Ge₅Si₃Sn₂ [R3m, rhombohedral]
functional: HSE06
calculated E_gap: 0.30 eV

cubic F₂Sr
functional: HSE06
calculated E_gap: 9.05 eV

Mg₃Pb₄Se₂Te₅ [R3m, rhombohedral]
functional: AK13
calculated E_gap: 1.59 eV

Mg₂Se₅Zn₃ [I4̄m2, tetragonal]
functional: optB86b-vdW
calculated E_gap: 1.66 eV

AgAlO2 [P63/mmc], +2.25% uniaxial strain along [1-100]
functional: HSE06
calculated E_gap: 2.87 eV
measured: unstrained AgAlO2 (Pna21): band gap 2.95 eV (powder)

NiSb2 [Pnnm]
functional: PBEsol+DMFT
calculated E_gap: 0.00 eV

MoNb₂W [C2/m, monoclinic]
functional: SG4
calculated E_gap: 0.00 eV

Br₆MgSn [R3̄, rhombohedral]
functional: GW (G₀W₀@HSE06)
calculated E_gap: 3.20 eV

Si2SO3 [C2]
functional: HSE12s
calculated E_gap: 6.28 eV

AlNSc₂Ti [P4/mmm, tetragonal]
functional: HSE06
calculated E_gap: 0.00 eV

AlAsGa₃NSb₂ [Pm, monoclinic]
functional: r2SCAN
calculated E_gap: 0.00 eV

TaNb2Au6Al3 [Cmmm]
functional: LDA
calculated E_gap: 0.00 eV

SSc₂Te₂ [R3̄m, rhombohedral]
functional: r2SCAN+rVV10
remark: doubtful: the gap is so narrow that the bands may be crossed or inverted
calculated E_gap: 0.08 eV

Hf₃MoRu₂ [P4/mmm, tetragonal]
functional: r2SCAN
calculated E_gap: 0.00 eV

BeCd₄Se₅ [I4̄, tetragonal], in the unit cell of BeHg₄Se₅
functional: HSE06
calculated E_gap: 1.88 eV

HfO₃Pb [R3c, rhombohedral]
functional: HSE06
calculated E_gap: 4.08 eV
measured: HfO3Pb (perovskite, Pbam): band gap 3.4 eV (optical measurement)

As₄FeIr₃Rb₂ [C222, orthorhombic]
functional: PBEsol+DMFT
calculated E_gap: 0.00 eV

Cl₂Lu₂Pb [R3̄m, rhombohedral]
functional: BEEF-vdW
calculated E_gap: 0.00 eV

Ga2BP3 [P3m1], -2.4% uniaxial strain along [0001]
functional: LDA
calculated E_gap: 0.80 eV

AgBiSe₃Sr [Cmcm, orthorhombic]
functional: HLE16
calculated E_gap: 1.81 eV

BrCl₂F₄IK₄ [Amm2, orthorhombic]
functional: rVV10
calculated E_gap: 1.82 eV

RuTeTi [F4̄3m, cubic]
functional: QSGW
calculated E_gap: 1.41 eV

In₂Pt₃W [P4/mmm, tetragonal]
functional: HSEsol
calculated E_gap: 0.00 eV

O₈SbV₂Y [P2, monoclinic]
functional: HSE06
calculated E_gap: 3.50 eV

NOClF4 [I4cm], at 4.5 GPa
functional: LDA
calculated E_gap: 2.28 eV

NaRhS₂ [P3̄m1, trigonal]
functional: PBE0
calculated E_gap: 2.82 eV

O₃SrTi [R3̄, rhombohedral]
functional: RS-DDH
calculated E_gap: 6.02 eV
measured: O3SrTi (perovskite): band gap 3.2 eV (n-type anode, band-gap light photon energy)

Cd₄MgSe₅TeZn [Cm, monoclinic], -3% (001) biaxial strain, out-of-plane dimension fixed
functional: PBEsol
calculated E_gap: 0.73 eV

AlMoNbTi [P4mm, tetragonal]
functional: HSEsol
calculated E_gap: 0.00 eV

AgVZn₂ [P4/mmm, tetragonal], in the unit cell of VAgAl₂
functional: HSE06
calculated E_gap: 0.00 eV

Al3Y [Pm-3m], on the lattice of Mg3Y
functional: HSE06
calculated E_gap: 0.00 eV

Ba₂FN [R3̄m, rhombohedral], (0001)-plane biaxial strain: +2.4%
functional: r2SCAN
calculated E_gap: 1.16 eV